| Compound | Symmetry | Case | Method | Remark | Result | experiment |
|---|---|---|---|---|---|---|
| SrMgAu | Pnma | (010)-oriented surface, 4.5 Å slab | r²SCAN | - | vacuum work function 2.26 eV | - |
| MgTi2Rh3 | P4/mmm | neutral Ti-on-Rh antisite (next to 4 Mg, 6 Rh and 4 Ti), 24-atom cell, from the pure elements | GGA-PBEsol | - | energy of formation 2.28 eV | - |
| GeAs2Te4 | R-3m | - | r²SCAN | doubtful: the gap is so narrow that the bands may be inverted | harmonic average of the effective mass of holes over crystal directions 0.158 m_e | - |
| Sc₂CuS₂Te₂O₁₄ | P1̄ | - | r²SCAN | doubtful: a reported test of magnetic order or of stability may not show what is said of it | harmonic average of the effective mass of holes over crystal directions 5.451 m_e | - |
| wurtzite MgTe | P6₃mc | vanadium dopant on a magnesium site, 1 out of 18 | r²SCAN | - | unit cell dimension a 4.579 Å; lattice parameter c 7.427 Å; average distance from the dopant site to its 4 nearest neighbors 2.761 Å; ΔV_atom/V_atom -0.280 % | - |
| Sc₄Zn | I4/mmm | (101)-oriented surface, 12.7 Å slab | rev-vdW-DF2 | - | density of electronic states g(E) within roughly 0.2 eV on either side of the Fermi level 1.542 states/eV per atom | - |
| Sr₂AuAl | R3m | - | HSE | - | density of electronic states g(E) within roughly 0.4 eV on either side of the Fermi level 0.690 states/eV per atom | - |
| Cd₃Zn₅S₅Se₃ | Cm | bromine dopant on a selenium site (Br_Se) (next to 2 Cd and 2 Zn), 1 out of 6 | PET-OMat-S (machine-learned potential) | - | substitutional energy 0.41 eV | - |
| BaNiO₃ | P6₃mc | ruthenium dopant on a nickel site (Ru_Ni), 1 out of 6 | DD-r2SCANH | doubtful | calculated largest Eg near the Fermi energy 1.317 eV | - |
| Ti₄N₃ | Cmmm | neutral titanium monovacancy (V_Ti) (4-fold site), 28-site supercell, μ_N at the N-rich limit | PET-OMAD-S (machine-learned potential) | - | energy of formation 0.32 eV | - |
| Pb₆Se₅Te | P3̄m1 | (101̄0)-oriented surface, 3.8 Å slab | GGA-PBEsol | - | ionization energy 4.49 eV | - |
| Ca₂PtO₄ | Pbam | - | HSE | - | unit cell dimension a 5.719 Å; unit-cell edge length b 9.544 Å; lattice parameter c 3.205 Å | - |
| Cu₂ZnCdGa₂S₆ | P1 | - | PET-OMat-S (machine-learned potential) | - | speed of sound (shear waves, polycrystal) 2.625 km s⁻¹; Debye temperature (elastic) 320.0 K | - |
| AgCu₇ | Cmmm | gold dopant on a silver site (Au_Ag), 1 out of 4 | PET-MAD-S 1.6 (machine-learned potential) | - | substitutional energy -0.46 eV | - |
| InGaAl₂N₄ | P4̄2c | neutral aluminum monovacancy (V_Al) (site 1 of 2), 32 atoms per supercell, pure elements as reference | GGA-PBEsol | - | energy of formation 9.36 eV | - |
| Mo6PtAg | Pm-3 | - | GGA-PBEsol | - | density of electronic states g(E) within roughly 0.4 eV on either side of the Fermi level 0.902 states/eV per atom | - |
| V₃Mo₂Rh | P4/mmm | (110)-oriented surface, 6.4 Å slab | HSE | - | calculated electronic band gap 0.00 eV | - |
| Nb₃S₄ | P6₃/m | - | HISS | - | density of electronic states g(E) within roughly 0.4 eV on either side of the Fermi level 0.271 states/eV per atom | - |
| y-Y₂Si₂O₇ | - | cadmium dopant on an yttrium site (Cd_Y), 1 out of 8 | r²SCAN | - | substitutional energy 9.27 eV | - |
| Sr₅AgZn₄ | P4/mmm | (110)-oriented surface, 10.7 Å slab | N12 | - | vacuum work function 2.40 eV | - |
| WPd4Au | Pmmm | (110) surface, 9.1 Å film | LDA | - | calculated electronic band gap 0.00 eV | - |
| TiSe3 | P21/m | - | rev-vdW-DF2 | - | volume per atom 21.3 Å^3/atom | - |
| VFe2Zn3 | P4/mmm | - | GGA-PBEsol | - | density of electronic states g(E) within roughly 0.4 eV on either side of the Fermi level 0.629 states/eV per atom; degree of spin polarisation around EF -11.11 %; largest local magnetic moment (spin contribution) 2.364 Bohr magnetons | - |
| In4Al3P7 | R3m | neutral O interstitial, 42-atom cell | LDA | - | calculated largest Eg near the Fermi energy 0.906 eV; calculated energy gap between occupied and unoccupied states 0.906 eV | - |
| Cs₃Ag₂Cl₃Br₂ | I4/mmm | (100)-oriented surface, 10.2 Å slab | HSE | - | calculated minimum direct band gap 4.005 eV | - |
| HfFe₄Ge₂ | P4₂/mnm | - | HSE | - | calculated electronic band gap 0.00 eV | - |
| H₂MnOCl₂ | Pnma | (100)-oriented surface, 13.3 Å slab | HSE12 | - | electron affinity χ 2.03 eV | - |
| BaRhAl₆ | P4/mmm | neutral aluminum on the rhodium site (Al_Rh), 32 atoms per supercell, pure elements as reference | r²SCAN | doubtful | energy of formation 2.17 eV | - |
| VO₂ | I4/m | (100)-oriented surface, 5.0 Å slab | HSE03 | - | largest local magnetic moment (spin contribution) 1.267 Bohr magnetons | - |
| BaAu₂GaAl | Cmme | - | HSE12s | - | density of electronic states g(E) within roughly 0.4 eV on either side of the Fermi level 0.488 states/eV per atom | - |
| Li₂O | Fm3̄m | - | B3LYP | - | calculated largest Eg near the Fermi energy 7.236 eV; calculated energy gap between occupied and unoccupied states 7.236 eV | band gap 8.0 eV |
| Sn3Se4 | C2/m | - | optB88-vdW | - | density of electronic states g(E) within roughly 0.4 eV on either side of the Fermi level 0.514 states/eV per atom | - |